NaAgAs2S4 (P1, no. 1) by DFT (r2SCAN) → density 3.98 g/cm³, cohesive energy 3.10 eV/atom
Li2ZnO2 (Pm, no. 6) by DFT (r2SCAN) → net moment 0.00 μB per atom
WO3 (P2_1/m, no. 11) by r²SCAN+D4 → calculated excess of a free layer's least direct gap over its band gap 0.97 eV, depth of a free layer's highest filled level below the vacuum's 9.01 eV, step in the vacuum level across a free layer 0.00 eV, calculated excess of a free layer's band gap over the crystal's -0.10 eV, net moment of a free layer 0 μB per nm²
K2LiVO4 (C2) by DFT (PBE) → calculated band gap 3.67 eV
Na3Li (Pm-3n, no. 223) by DFT (r2SCAN) → energy of formation 0.05 eV per atom
GePH4Cl3 (R3m, no. 160) by r²SCAN+D4 → net moment 0.00 μB per atom
pyrochlore Y2Mo2O7 by hybrid DFT (HSE06) → energy of formation -2.74 eV per atom
Nb2CP MAX phase by DFT (r2SCAN) → net moment 0.00 μB per atom
ScMn2Pt4Ga (Cmmm) by DFT (PBE) → energy of formation -0.69 eV per atom
Mn2BeP2 (Ibam, no. 72) by DFT (r2SCAN) → energy of formation -0.42 eV per atom
CaCl2F8 (P4/mcc, no. 124) by DFT (r2SCAN) → volume 15.7 Å³ per atom
Al3B2P5O20 (P2_1, no. 4) by DFT (r2SCAN) → calculated band gap 6.61 eV
CoTa2O6 (P21/c) by a learned potential, on a structure that the potential relaxed and DFT didn't → volume by a learned potential, on a structure that it relaxed and DFT didn't 11.97 Å³ per atom, formation energy by a learned potential, on a structure that it relaxed and DFT didn't -2.689 eV per atom, energy above rivals by a learned potential, on a structure that it relaxed and DFT didn't 47 meV per atom [experimental value: CoTa2O6 (P42/mnm): volume = 11.43 Å³/atom (diffraction)]
NaTe (P21/c) by r²SCAN+rVV10 → bulk modulus 24 GPa
CsNaRe2O8 (P-3m1, no. 164) by DFT (r2SCAN) → energy above competing phases 14 meV/atom
Pb3S2Br2 (R-3m, no. 166) by r²SCAN+rVV10 → density 6.73 g/cm³
NiBe2B2 (P4/mbm, no. 127) by DFT (PBE) → density 4.23 g/cm³, energy above competing phases 147 meV/atom, cohesive energy 5.01 eV/atom, states at Fermi level 0.21 per eV per atom
Li7Fe2N3 (P6/mmm, no. 191) by DFT (r2SCAN) → density 2.57 g/cm³, energy above competing phases 47 meV/atom, cohesive energy 3.28 eV/atom, states at Fermi level 0.04 per eV per atom
Zr2O3 (P-4m2, no. 115) by DFT (PBE) → bulk modulus 229 GPa
Ba2RuO3(BO3) (P6_3mc, no. 186) by DFT (r2SCAN) → calculated least direct gap 1.43 eV
Cs2MnF5 (C2, no. 5) by r²SCAN+U+rVV10 → calculated least direct gap 2.01 eV
Cu2PtBr6 (P-31m) by r²SCAN+rVV10 → volume 22.6 Å³ per atom
Ca4TiSn3O12 (P-1, no. 2) by hybrid DFT (HSE06) → calculated band gap 4.97 eV
K3U4O12 (P4mm, no. 99) by DFT (r2SCAN) → density 6.73 g/cm³, energy above competing phases 27 meV/atom, cohesive energy 6.28 eV/atom
Mn2GeSe4 (P-42m, no. 111) by DFT (PBE) → volume 25.4 Å³ per atom [experimental value: Mn2GeSe4 (Pnma): volume = 23.35 Å³/atom (diffraction)]
Ti6InPb (P4/mmm) by DFT (r2SCAN) → largest atomic moment 0.76 μB, magnetisation 0.05 T, size of the spin polarisation at Fermi level 28 %
LiNiFeO3 (C2/m, no. 12) by r²SCAN+U → largest atomic moment 3.96 μB, magnetisation 0.00 T, lead of parallel spins over the best other order -128 meV per magnetic atom
NaLi2AlH6 (C2/c, no. 15) by DFT (r2SCAN) → density 1.28 g/cm³, energy above competing phases 16 meV/atom, cohesive energy 2.49 eV/atom
TlRhZrS4 (C2/c, no. 15) by r²SCAN+rVV10 → net moment 0.00 μB per atom
MnCo4P (R3m) by DFT (r2SCAN) → energy of formation -0.17 eV per atom
Mn2Ge (P6_3/mmc, no. 194) by DFT (r2SCAN) → energy of formation -0.14 eV per atom
monoclinic KNH2 (P21/m) by DFT (PBE) → volume 14.1 Å³ per atom [experimental value: volume = 13.86 Å³/atom (diffraction)]